hcp lutetium by PBE+D3 -> spin moment per Lu atom 0.00 μB
LuCo3 [R-3m] by r2SCAN0 -> spin moment per Lu atom 0.41 μB, spin moment per Co atom 2.24 μB
C15 LuFe2 by AM05 -> spin moment per Lu atom 0.20 μB, spin moment per Fe atom 1.62 μB; vs measured: ordered moment 1.69 μB (polycrystal, for Fe, 4.2 K, 57Fe spin-echo NMR)